First-principles data

[AM05] CeAl [Cmcm, No. 63]: electronic DOS in a window of about ±0.2 eV centered on the Fermi energy = 2.253 states/eV per atom, Fermi velocity averaged over the Fermi surface = 1.836 10⁵ m/s
[HISS] L10 PtMn, [100] axis strained uniaxially by +0.75%: computed bandgap = 0.00 eV; vs lab value: unstrained PtMn (P4/mmm): band gap 0 eV (metallic, no gap)
[DFT-r2SCAN] ordered In₀.₈Al₀.₂P₀.₄Sb₀.₆ [Imm2, No. 44]: volume = 29.9 Å^3/atom
[DFT (LDA)] Pt₂TaTe₆ [C2/m, No. 12], in the unit cell of Zr₂TaTe₆: electronic DOS in a window of about ±0.2 eV centered on the Fermi energy = 0.592 states/eV per atom